When BaTeF in P21/c is calculated with r²SCAN, the net magnetic moment is 0.00 μB per atom.
When orthorhombic silicon(IV) oxide (SiO2) in Ibam is calculated with at 0 K, the Pockels tensor, the largest clamped Pockels coefficient r is 0.00 pm/V, the largest clamped n³r over the permittivity along the field is 0.00 pm/V and the clamped n³r in the best direction is 0.0 pm/V.
When orthorhombic TiTl2O3 in Pnma is calculated with r2SCAN+U, the formation energy is -2.04 eV per atom.
We ran r²SCAN on cubic AlW3 in Fm-3m and found that its root-mean-square Fermi velocity is 4.96 10⁵ m/s, its plasma frequency along a is 5.82 eV, its plasma frequency along b is 5.82 eV and its plasma frequency along c is 5.82 eV.
We ran r²SCAN on hexagonal Ta3YO6 in P-62m and found that its volume is 12.7 Å³ per atom.
When beta-In2Se3 in R-3m is calculated with TASK, the theoretical excess of the least direct gap over the band gap in TASK is 0.45 eV.
When hexagonal SnGaNaP2 in P63mc is calculated with HSE06, the theoretical band gap is 1.19 eV.
When orthorhombic MgP4Te in Pmn21 is calculated with r2SCAN+rVV10 with independent particles and HSE06's gap, at long wavelengths, the long-wave birefringence by independent particles is 0.749 and the long-wave refractive index by independent particles is 3.43.
We ran r²SCAN on tetragonal strontium zincate (SrZnO2) in I-4m2 and found that its electronic permittivity by r2SCAN is 4.06.
We ran r²SCAN on Cs3TaNb2O6F6 in Pc and found that its shear modulus is 26 GPa and its Young's modulus is 68 GPa.
We ran HSE06 on orthorhombic YNbO8Se2 in Cmce and found that its theoretical band gap is 3.83 eV.
When PtSe in P42/m is calculated with r²SCAN, the bulk modulus is 132 GPa.
When alpha-copper(I) gallium oxide is calculated with r²SCAN, the formation energy is -1.51 eV per atom.
We ran r²SCAN on the tetragonal InMg2SbN4(102) surface in I-42m and found that its ionization potential is 4.69 eV.
We ran r²SCAN on Sc9Mo11Ge4Si12 in Pm and found that its bulk modulus is 166 GPa.
When rhombohedral Zr2YLi2N4 in R-3m is calculated with PBEsol, the formation energy is -1.54 eV per atom.
We ran r²SCAN on the tetragonal Al2BeSiN4(102) surface in I-42m and found that its ionization potential is 5.33 eV.
We ran r²SCAN on Ca7Sn2Bi2 in R-3m and found that its volume is 35.6 Å³ per atom.
We ran r²SCAN on Ag2Cr2O7 in P-1 and found that its volume is 13.3 Å³ per atom. In the lab, it shows a volume of 13.74 Å³/atom (diffraction).
We ran r²SCAN on the (111) surface of bixbyite In2O3 in Ia-3 and found that its ionization potential is 6.44 eV. As measured, In2O3 (Ia-3) has an ionisation energy of 8.15 eV.
We ran r2SCAN+U on orthorhombic TiZnLi2O4 in Pmn21 and found that its volume is 11.1 Å³ per atom.
We ran r²SCAN on tetragonal Au3Cs4Cl in I4/mmm and found that its theoretical least direct gap is 2.57 eV.
When TmY7Ac8O24 in P-1 is calculated with r²SCAN, the static dielectric constant is 31.0.
When the tetragonal AuTlGeTe3(201) surface in P4/mcc is calculated with r²SCAN, the surface energy is 0.20 J/m².
When hexagonal MgBa3Te2S3 in P63/m is calculated with HSE06, the theoretical least direct gap is 1.25 eV.
We ran r2SCAN+rVV10 on GaSi2AsTe6 in R3 and found that its volume is 29.2 Å³ per atom.
When NaC6 in P-6m2 is calculated with r²SCAN, the net magnetic moment is 0.00 μB per atom.
When rhombohedral Bi3PbIn3Ni7Zr6Th in R3 is calculated with HSE06, the theoretical least direct gap is 0.72 eV.
We ran r2SCAN+rVV10 on orthorhombic Sn2MgSb2 in Cmc21 and found that its bulk modulus is 36 GPa.
We ran r2SCAN+rVV10 on cubic Cs2Si2Te2S3 in P213 and found that its net magnetic moment is 0.00 μB per atom.
When orthorhombic GaCu32Li16Ge3Si12 in Fmmm is calculated with r²SCAN, the formation energy is -0.20 eV per atom.
When the rhombohedral AlCr4(10-11) surface in R-3m is calculated with r²SCAN (remark: may be polar), the surface energy is 2.52 J/m².